SevenNet-l3i5 (machine-learned potential) predicts that In substituting for Ga in Al3As3GaP [R3m] (1 out of 4) has a substitutional energy of 0.3 eV. PBEsol predicts that the scandium bismuth iron oxide ScBi2FeO6 [R3] (remark: not the ground state) has a lattice constant a of 5.641 angstrom and a unit-cell edge length c of 14.07 angstrom. PBE+D3(BJ) predicts that a nanosheet of SbSe4Ta [Cm] (1 ML) has a work function Φ of 5.4 eV. LDA gives AlAs4BGa2 [Pm] an atomic volume of 20 A^3/atom. PW91 predicts that a (0001)-oriented surface of alpha-gallium sesquioxide [R-3c] (t_film = 6.8 Å) (remark: doubtful: it includes the strain energy of another functional's geometry) has a surface formation energy of 1.1 J/m^2. PBEsol gives a neutral Cu interstitial defect in AsIn4Sb3 [P-43m] (simulation box of 32 atoms) a maximum host-atom displacement of 0.060 angstrom. PBEsol predicts that a neutral missing As atom (site 6 of 6) in indium gallium arsenide InGaAs2 [P1] (24-atom supercell, elemental reference states) has a formation energy of 1.9 eV. PBE gives a (010)-oriented surface of CuInSSe [Cc] (t_film = 11.9 Å) an ionization potential of 4.9 eV. rVV10 predicts that α-stannous sulfide has an atomic volume of 26 A^3/atom. As measured, it has a volume of 24.31 Å³/atom (diffraction). r²SCAN predicts that N substituting for C in rock-salt titanium(IV) carbide (1 out of 16) has a substitutional energy of -2.3 eV. r2SCAN+D3(BJ) predicts that MoVS4 [P-6m2] has a lattice constant a of 3.169 angstrom and a unit-cell edge length c of 12.17 angstrom. PBE predicts that TaW [Cmmm] has a ΔHf of -0.1 eV per atom.